In experiments on Si (Ia-3), a = 6.628 Å (polycrystal, X-ray diffraction) and the density is 2.559 g/cm³ (Si-III (gamma), cubic, metastable, after pressure release). DFT (PBE) gives BC8 Si a lattice constant a of 6.660 Å, a density of 2.526 g/cm³, a mean distance to the nearest neighbour of 2.334 Å, a shortest distance from Si to its first shell of neighbours of 2.334 Å and a longest distance from Si to its first shell of neighbours of 2.397 Å. DFT (PBEsol) predicts that GeSiO₄ (space group F4̄3m, No. 216) (in the SnSiO₄ lattice) (remark: doubtful) has a hole mass (harmonic mean over directions) of 1.831 m_e. DFT (r2SCAN) gives hafnium tantalum niobium carbide (HfTaNbC₃) (space group P3m1, No. 156) a formation energy of -0.90 eV per atom. EAM (force field) gives intermetallic Cu₅Pt₃ (space group P6̄m2, No. 187) a shear modulus (Hill average) of 32.95 GPa, a Young's modulus (Hill average) of 92.98 GPa, an elastic constant C11 of 215.7 GPa, an elastic constant C12 of 181.9 GPa, an elastic constant C13 of 109.8 GPa and an elastic constant C33 of 329.9 GPa. rev-vdW-DF2 gives ScNbN2Br2 (space group P-6m2) a volume of 18.2 Å³ per atom. DFT (PBEsol) predicts that hafnium zirconium oxide (HfZrO₄) (space group Pc, No. 7) (biaxially strained by +1% in the (001) plane) has a hole mass (harmonic mean over directions) of 1.691 m_e, an energy relative to the unstrained cell of 2.733 meV/atom and a mean in-plane stress, positive in tension of 4.296 GPa. DFT (PBEsol) gives CSi₂ (space group P3m1, No. 156) a density of 2.993 g/cm³, a mean distance to the nearest neighbour of 1.965 Å, a lattice constant a of 3.181 Å, a lattice constant c of 17.27 Å and a mean distance from the C site to its 4 nearest neighbours of 1.923 Å. DFT (r2SCAN) gives tantalum molybdenum nitride (TaMoN₂) (space group P3̄m1, No. 164) a density of states within about 0.2 eV of the Fermi level of 0.398 states/eV per atom and a mean Fermi velocity of 6.171 10⁵ m/s.